Simulation summary

CeNiC2 [Amm2] by r2SCANh -> m_spin(Ce) 1.01 μB; vs experiment: ordered moment 0.25 μB (orthorhombic CeNiC2 type, for Ce, neutron diffraction)
Sn4As3 [R-3m] by r2SCAN, corrected for spin-orbit coupling -> formation energy from the elements -0.05 eV per atom